Calculated properties

TeI₃ (No. 8), in the TeBr₃ lattice by HISS+SOC => computed band-gap energy 1.43 eV
δ1-MoN, +3.6% shear, axes [112̄0] and [0001] by MS0 => computed band-gap energy 0.00 eV [observed: unstrained MoN (P63mc): band gap 0 eV (a metal, no gap)]
B1 InP, uniaxial strain ∥ [111]: -1.5% by LDA => computed band-gap energy 0.00 eV [observed: unstrained InP (zincblende, F-43m): band gap 1.42 eV]
Al₂CS (No. 115), under 6 GPa by GW (G₀W₀@r2SCAN) => computed band-gap energy 1.43 eV
YAuO₂ (No. 166) by r2SCAN => computed band-gap energy 3.04 eV
SrBi₂HfO₆ (No. 146), under 6 GPa by WC => computed band-gap energy 3.07 eV
Ga2SeS2 (Cm) by HSE06 => computed band-gap energy 1.78 eV
VMo₃ (No. 225) by r2SCAN => computed band-gap energy 0.00 eV
Be₂CuAlS₄ (No. 121) by PBEsol => computed band-gap energy 2.20 eV
Ti₂WAl₃ (No. 10) by N12 => computed band-gap energy 0.00 eV
Ti₂PtPdGa₂ (No. 187), under 12 GPa by HSEsol => computed band-gap energy 0.00 eV
HfTaGe (No. 46) by rev-vdW-DF2 => computed band-gap energy 0.00 eV
RbAg₂AuS₂ (No. 12), +1.6% biaxial strain parallel to (010) by DD-RSH-CAM+SOC => computed band-gap energy 3.31 eV
ordered In₀.₂₅Ga₀.₅Al₀.₂₅Sb (No. 82) by HSE06 => computed band-gap energy 0.96 eV
Cu₃AuAl₄ (No. 123), in the Rh₃AuAl₄ lattice by HSE06 => computed band-gap energy 0.00 eV
Zr₂Mg (No. 139), in the Zr₂Cd lattice by PBEsol => computed band-gap energy 0.00 eV
La₂Pd₂GeAs (No. 187), under 4 GPa by HSE06 => computed band-gap energy 0.00 eV
Li2RbPSe3S (Cm) by TASK => computed band-gap energy 2.78 eV
B2 FeAl by HSE06 => computed band-gap energy 0.00 eV [observed: band gap 0 eV (metallic, no gap)]
BaAu₂P₄ (No. 71), in the BaNi₂P₄ lattice by r2SCAN+SOC => computed band-gap energy 0.00 eV
Sc2Ni2Si (Immm) by HSE06 => computed band-gap energy 0.00 eV
Cu4Sb (I4/m) by LDA => computed band-gap energy 0.00 eV
ScZrSnC (No. 164) by WC => computed band-gap energy 0.00 eV
ZnCu₇ (No. 225) by vdW-DF-cx => computed band-gap energy 0.00 eV